PtN2 (Pa-3) by LDA -> computed largest gap near EF 1.544 eV, computed electronic gap between occupied and empty levels 1.544 eV
CaAgF4 (C2/c), F_i^0 center, 24-atom cell by MS0 -> computed largest gap near EF 3.528 eV, computed electronic gap between occupied and empty levels 0.192 eV
beta-SeO2, vanadium-on-Se substitution (site 2 of 2), 1 in 8 by GW (G0W0@r2SCAN) -> computed largest gap near EF 3.307 eV, computed electronic gap between occupied and empty levels 3.307 eV
cubic In2Ge2O7, Na_Ge center, 1 in 8 by HSE12s -> computed largest gap near EF 1.524 eV, computed electronic gap between occupied and empty levels 0.325 eV, net spin magnetic moment per cell 3 μB, maximum local spin moment 0.479 μB [observed: undoped In2Ge2O7 (C2/m): band gap = 4.43 eV]
hexagonal CrSi2, Mg_Si center, 1 in 18 by DD-r2SCANH (remark: doubtful: the moment doesn't fit the electron count, so bands are partly filled on this k-mesh) -> computed largest gap near EF 0.231 eV, computed electronic gap between occupied and empty levels 0.000 eV, net spin magnetic moment per cell 1.25 μB, maximum local spin moment 0.462 μB [observed: undoped CrSi2 (C40, P6222): band gap = 0.35 eV (thermal gap, resistivity and Hall effect)]
Sr3Sn2O7 (Cmcm) by SOGGA11-X -> computed largest gap near EF 6.187 eV, computed electronic gap between occupied and empty levels 6.187 eV
Rb2Ba3Cu2Sb2S10 (C2/m) by HSE06 -> computed largest gap near EF 2.382 eV, computed electronic gap between occupied and empty levels 2.382 eV
Fr2ZnF4 (I4/mmm) by r2SCAN+D3(BJ) -> computed largest gap near EF 4.973 eV, computed electronic gap between occupied and empty levels 4.973 eV
HgRhF6 (R-3), Hg_i^0 center, 32-atom cell by r2SCAN+rVV10 -> computed largest gap near EF 1.228 eV, computed electronic gap between occupied and empty levels 0.000 eV
ZnIn2GeO6 (R3) by HSE06 -> computed largest gap near EF 3.236 eV, computed electronic gap between occupied and empty levels 3.236 eV
Zn7S4Se3 (R3m), Te substituting for Se (site 1 of 3), 1 in 9 by HSE06 -> computed largest gap near EF 2.260 eV, computed electronic gap between occupied and empty levels 2.260 eV
wolframite-type NiMoO4 (P2/c), Fe substituting for Ni, 1 in 4 by r²SCAN (remark: not the ground state) -> computed largest gap near EF 1.084 eV, computed electronic gap between occupied and empty levels 0.000 eV [observed: undoped NiMoO4 (P2/c): band gap = 1.7 eV (polycrystal, 295 K, optical reflectance edge)]
Mg2Zn3S5 (Imm2), neutral S interstitial, 30-atom cell by PBEsol -> computed largest gap near EF 2.199 eV, computed electronic gap between occupied and empty levels 2.199 eV
ScIn6GaN8 (Pm) by HSE12s -> computed largest gap near EF 1.428 eV, computed electronic gap between occupied and empty levels 1.428 eV
La2CN3Cl (Cmmm) by HSE06 -> computed largest gap near EF 2.761 eV, computed electronic gap between occupied and empty levels 2.761 eV
Ti3Pt3GeSi2 (Imm2) by HSE06 -> computed largest gap near EF 1.669 eV, computed electronic gap between occupied and empty levels 1.669 eV
BrCl (Cmcm), V_Br^0 center, 32-atom cell by r2SCANh -> computed largest gap near EF 2.267 eV, net spin magnetic moment per cell 1 μB, maximum local spin moment 0.101 μB
SrWO4 (C2/c), vanadium-on-Sr substitution, 1 in 4 by HSE06 (remark: doubtful) -> computed largest gap near EF 3.364 eV
rhombohedral aluminum carbide, Bi substitutional on Al (site 1 of 2), 1 in 28 by DD-r2SCANH -> computed largest gap near EF 1.828 eV, computed electronic gap between occupied and empty levels 0.391 eV [observed: undoped Al4C3 (R-3m): band gap = 2.3 eV (single crystal, optical absorption)]
Cd3Zn2S4Te (C2) by HSE06 -> computed largest gap near EF 1.259 eV, computed electronic gap between occupied and empty levels 1.259 eV
B2PSb (R3m), V_Sb^0 center (site 1 of 2), 32-atom cell by HSE06 -> computed largest gap near EF 0.531 eV, computed electronic gap between occupied and empty levels 0.531 eV, net spin magnetic moment per cell 1 μB, maximum local spin moment 0.350 μB
Y3VO6 (R-3), Cl_O center (site 2 of 2), 1 in 24 by HSE06 (remark: doubtful) -> computed largest gap near EF 1.512 eV
Cs2BaCd2Se4 (C2/m), Cl_Se center (3-fold site), 1 in 12 by DSH (remark: doubtful) -> computed largest gap near EF 1.211 eV
LaScGeO5 (C2/c), S_O center (site 1 of 3), 10% S by HISS+SOC -> computed largest gap near EF 4.140 eV, computed electronic gap between occupied and empty levels 4.140 eV
CuInSTe (Cc), P substituting for Te, 1 in 8 by PBEsol+D3 -> computed largest gap near EF 0.277 eV, computed electronic gap between occupied and empty levels 0.000 eV
In4Al3P2As5 (Cm), Si_As center (site 1 of 5), 1 in 15 by r2SCAN+rVV10 -> computed largest gap near EF 0.923 eV, computed electronic gap between occupied and empty levels 0.000 eV
chalcopyrite AgAlS2 (I-42d), vanadium-on-Al substitution, 1 in 8 by r2SCAN+D3(BJ)-ATM -> computed largest gap near EF 1.297 eV, computed electronic gap between occupied and empty levels 1.297 eV [observed: undoped AgAlS2 (I-42d): band gap = 3.13 eV (single crystal, room-temperature gap)]
Mg3Pb4S3Se4 (R3m), V_Pb^0 center (site 1 of 4), 42-atom cell by r²SCAN -> computed largest gap near EF 0.887 eV, computed electronic gap between occupied and empty levels 0.000 eV
CsAuC2 (P4/mmm) by PBEsol -> computed largest gap near EF 1.741 eV, computed electronic gap between occupied and empty levels 1.741 eV
Ge4SSeTe2 (R3m) by HSE06 -> computed largest gap near EF 0.550 eV, computed electronic gap between occupied and empty levels 0.550 eV
BaVAsO6 (P312), Li_i^0 center, 27-atom cell by HSE06 -> computed largest gap near EF 1.880 eV, computed electronic gap between occupied and empty levels 0.000 eV, net spin magnetic moment per cell 1 μB, maximum local spin moment 0.389 μB
MoO3 (P1), V_O^0 center (site 9 of 12), 32-atom cell by HSE06 -> computed largest gap near EF 2.119 eV, computed electronic gap between occupied and empty levels 0.235 eV [observed: undoped MoO3 (Pnma): optical gap = 3.05 eV (direct edge, optical spectra)]